Computed values

1. Sn₃N₄ (I4̄3d): PET-OMat-S (machine-learned potential) bulk modulus 89 GPa; vs observed: Sn3N4 (Fd-3m): bulk modulus 158 GPa (powder, high-pressure X-ray diffraction in argon)
2. cubic HfO₂ (Fm3̄m): MACE-MPA-0+D3(BJ) (machine-learned potential) bulk modulus 259 GPa; vs observed: HfO2 (PbCl2 type, Pnma): bulk modulus 340 GPa
3. B2 NiAl (Pm-3m), on the lattice of RuAl: SevenNet-0 (machine-learned potential) bulk modulus 88 GPa; vs observed: unstrained NiAl (Pm-3m): bulk modulus 166 GPa
4. ordered AlSe₀.₇₅S₀.₂₅ (Pm): PBE+D3(BJ) bulk modulus 31 GPa
5. Mo₃TlN (Pm3̄m), same cell size and shape as Ti₃TlN: DFT-PBE bulk modulus 219 GPa
6. BeTe (F-43m): DFT-PBEsol bulk modulus 60 GPa; vs observed: bulk modulus 66.8 GPa
7. cubic perovskite CsSrF₃: PET-MAD-S 1.6 (machine-learned potential) bulk modulus 44 GPa
8. Y₂InN₃ (P3̄m1), same cell size and shape as Sc₂InN₃: DFT-r2SCAN bulk modulus 337 GPa
9. Mn2ZnTe3 (P-3m1): MACE-MPA-0 (machine-learned potential) bulk modulus 47 GPa
10. Sc4Te (P-421c): PET-OMat-S (machine-learned potential) bulk modulus 56 GPa
11. ordered Ga₀.₅Al₀.₅P₀.₅Sb₀.₅ (I4̄m2): PET-OMAD-S (machine-learned potential) bulk modulus 63 GPa
12. Na₂KTe₃ (P6̄2m): SevenNet-l3i5 (machine-learned potential) bulk modulus 20 GPa
13. NbMo3N4 (P-3m1): PET-OMAD-S (machine-learned potential) bulk modulus 338 GPa
14. ordered NiCuIn₀.₅Ga₀.₅ (P6̄m2): MACE-MPA-0 (machine-learned potential) bulk modulus 134 GPa
15. InGa₂Bi₃ (P3m1): PET-MAD-S 1.6 (machine-learned potential) bulk modulus 39 GPa
16. CsCl-type RuSi (Pm-3m): DFT-PBE bulk modulus 255 GPa